Calculated properties

optB88-vdW run on MoZrS4 (#10) finished: magnetic moment per atom = 0.00 μB per atom
DFT (PBEsol) run on CrCsF3 (#12) finished: magnetic moment per atom = 0.80 μB per atom
r2SCAN meta-GGA run on Mn2BO3F (#62) finished: magnetic moment per atom = 0.00 μB per atom
DFT-LDA run on AgCuCr2Se4 (Cm) finished: magnetic moment per atom = 0.75 μB per atom
DFT (PBE) run on Pt3Rh2Fe2Ti (#72) finished: magnetic moment per atom = 0.85 μB per atom
r2SCAN meta-GGA run on ZnMnSb2O7 (#5), +1.6% [010] uniaxial strain, lateral dimensions fixed finished: magnetic moment per atom = 0.45 μB per atom
SCAN run on CdEuSTe (#160) finished: magnetic moment per atom = 1.75 μB per atom
DFT (PBEsol) run on Cu3Fe (#123), +2.4% biaxial strain in (001), no Poisson relaxation finished: magnetic moment per atom = 0.00 μB per atom
DFT-LDA run on Ni3Fe2Mn (#12), (100) plane strained biaxially by -1.5% finished: magnetic moment per atom = 1.30 μB per atom
r2SCAN meta-GGA run on PdNi (#166) finished: magnetic moment per atom = 0.57 μB per atom
WC run on CrLaGe3 (#194) finished: magnetic moment per atom = 0.25 μB per atom [measured: saturation moment per atom = 0.25 μB (hexagonal)]
DFT (PBE) run on Ni3Pd3FeMn (#38), +0.75% [010] uniaxial strain finished: magnetic moment per atom = 1.20 μB per atom
DFT-LDA run on VWS2Se2 (#156) finished: magnetic moment per atom = 0.08 μB per atom
DFT (PBE) run on Zn2CdNiO4 (#8) finished: magnetic moment per atom = 0.25 μB per atom
MS2 run on CoSnO2 (#47) finished: magnetic moment per atom = 0.00 μB per atom
DFT (PBEsol) run on Ni3PtCo3 (#160), +1% [0001] uniaxial strain finished: magnetic moment per atom = 1.02 μB per atom